WSSe (C2/m); rVV10; lowest q = 0 optical phonon frequency ν_opt (minus sign if imaginary) -187.9 cm^-1
Ni4GaAs3 (P-6m2); r²SCAN; DOS near E_F (about ±0.2 eV) 0.532 states/eV per atom
HgZn4Se2Te3 (R3m), uniaxial strain ε = +1.2% along [11-20]; GGA-PBEsol; mean atomic volume 27 Å^3/atom
NaSnI3 (Cmc21); LDA; calculated electronic band gap 1.8 eV
In6N4PAs (P3m1); GGA-PBEsol; modulus of rigidity (Hill average) 36.88 GPa; VRH-averaged elastic modulus E 98.02 GPa; C11 148.2 GPa; C12 67.31 GPa; C13 64.74 GPa; C33 169.9 GPa
Li2O (P42/mnm), uniaxial strain ε = -0.75% along [100]; GGA-PBEsol; E_strain 0.017 meV/atom; longitudinal stress in uniaxial tension (+) or compression (−) -0.074 GPa
Ir2AlGa (Fm-3m); WC; mean atomic volume 14 Å^3/atom
Cs2Rb2KNa3S4 (Fmm2); GGA-PBEsol; static dielectric constant 10
ZrMoZn4 (F-43m); GGA-PBEsol; calculated electronic band gap 0.0 eV
wurtzite ZnSe (P63mc), uniaxial strain ε = +1% along [11-20]; GGA-PBEsol; mean atomic volume 23 Å^3/atom [experiment: unstrained ZnSe (P63mc): volume 22.39 Å³/atom (diffraction)]
Mg2Pb3S3Se2 (R-3m); optB88-vdW; mean atomic volume 24 Å^3/atom
TiO2(B) (C2/m), sheared by +2.25% between the [001] and [010] axes; HISS; calculated direct gap E_g,dir 5.367 eV [experiment: unstrained TiO2 (anatase, I41/amd): smallest direct gap 3.5 eV]
Pb3Mg3Se5Te (P3m1), lattice fixed to that of Cd3Mg3Se5Te; GGA-PBEsol; lowest q = 0 optical phonon frequency ν_opt (minus sign if imaginary) -37.58 cm^-1
InGaAl2O6 (R-3); LDA (remark: doubtful); harmonic mean of the directional hole effective masses 1.916 m_0
wurtzite ZnTe, uniaxial strain ε = -1.5% along [11-20]; r²SCAN; average transverse strain 0.399 %
Sn2PAs (R3m); LDA; E_form 0.1 eV/atom